PET-MAD-S 1.6 (machine-learned potential) run on monoclinic Sn3Ge4Te7 in C2/m, #12, +1.5% (010) biaxial strain finished: volume per atom = 29.8 A^3/atom
GGA-PBE run on monoclinic W6C5 in C2/m, #12 finished: volume per atom = 11.1 A^3/atom
GGA-PBEsol run on tetragonal SRO (SrRuO3) in I4/mcm, #140, +1% (110) biaxial strain finished: volume per atom = 12.1 A^3/atom [measured: unstrained SrRuO3 (Pnma): volume = 12.08 Å³/atom (diffraction)]
PBE+D3(BJ) run on trigonal Sn2PtS5Se in P3m1, #156 finished: volume per atom = 21.2 A^3/atom
GGA-PBEsol run on orthorhombic TiZr2MoB8 in Pmmm, #47 finished: volume per atom = 9.2 A^3/atom
LDA run on Ruddlesden-Popper Sr2HfO4 in I4/mmm finished: volume per atom = 14.6 A^3/atom
PET-OMAD-S+D3(BJ) (machine-learned potential) run on KScHf2O6 in Amm2, at 2.5 GPa finished: volume per atom = 13.1 A^3/atom
GGA-PBEsol run on rhombohedral lithium bismuthate (LiBiO3) in R-3c, #167, at a pressure of 2 GPa finished: volume per atom = 11.8 A^3/atom